Simulation summary

GdC3 in Immm | r2SCAN | volume 12.0 Å³ per atom
Ti2CuBe3 in R-3m | PBEsol | volume 11.3 Å³ per atom
SnSiO4 in I4_1/amd | PBE | volume 11.0 Å³ per atom
TaMoSe in P4/nmm | rev-vdW-DF2 | volume 18.3 Å³ per atom
ZrOs3B2 in P6/mmm | PBE | volume 13.0 Å³ per atom
Sr2HfNbO6 in P21/c | r2SCAN | volume 13.4 Å³ per atom
CaFe3O6 in R-3 | r²SCAN+U | volume 10.7 Å³ per atom
simple cubic arsenic | r2SCAN | volume 19.8 Å³ per atom [lab value: As (R-3m): volume 21.30 Å³/atom (4 K, diffraction)]
cubic trirubidium antimonide in Fm-3m | r²SCAN+rVV10 | volume 41.8 Å³ per atom
Li2(H2PO4)2·H2O in P1 | r²SCAN+D4 | volume 9.7 Å³ per atom
V5Co2Ir in P-4m2 | r2SCAN | volume 12.5 Å³ per atom
spinel calcium indium sulfide | r2SCAN | volume 24.8 Å³ per atom [lab value: volume 22.33 Å³/atom (diffraction)]
SrPd2Zn2 in I4/mmm | r²SCAN+rVV10 | volume 19.2 Å³ per atom
FeIBrF in P-4m2 | r²SCAN+rVV10 | volume 24.3 Å³ per atom
aluminum orthotantalate (AlTaO4) in I4_1/a | r2SCAN | volume 9.6 Å³ per atom [lab value: AlTaO4 (C2/m): volume 11.73 Å³/atom (diffraction)]
CsPtTl in P6_3/mmc | PBE | volume 37.1 Å³ per atom